DFT (PBE) gives Al3Nb3N8 (Pm) a cell volume per atom of 13.7 Å^3/atom.

PET-MAD-S 1.6 (machine-learned potential) gives InSc4GaN6 (Cmmm, No. 65) a cell volume per atom of 11.3 Å^3/atom.

DFT (PBEsol) gives Cs3CuAu2Zr3N6 (C222, No. 21) a cell volume per atom of 20.6 Å^3/atom.

DFT (PBEsol) predicts that ZnTe (P63mc) has a cell volume per atom of 27.9 Å^3/atom. As measured, ZnTe (F-43m) has a volume of 28.22 Å³/atom (diffraction).

DFT (PBE) gives Sc4AlInN6 (Cmmm, No. 65) a cell volume per atom of 11.3 Å^3/atom.

LDA+U predicts that Mn3ZnF8 (P2/m, No. 10) has a cell volume per atom of 11.7 Å^3/atom.

DFT (PBEsol) gives LaAgW2O8 (silver lanthanum tungstate) (C2/m, No. 12) a cell volume per atom of 13.6 Å^3/atom.

PBE+D3(BJ) predicts that SnSSe (P21/m, No. 11) has a cell volume per atom of 24.1 Å^3/atom.